DFT results

In the lab, Cu3VO4 (I-42m) shows an optical gap of 1.17 eV (roughly, at an unstated temperature, by diffuse reflectance, on a powder). HSE06 predicts that copper(I) orthovanadate [I-42m, No. 121] has a theoretical least direct gap of 2.00 eV. Experiment gives InCd2CuSe4 (alloy, F-43m) a band gap of 1.05 eV. HSE06 predicts that InCd$_{2}$CuSe$_{4}$ [Cm, No. 8] has a theoretical least direct gap of 0.70 eV and a theoretical band gap with spin-orbit coupling of 0.66 eV.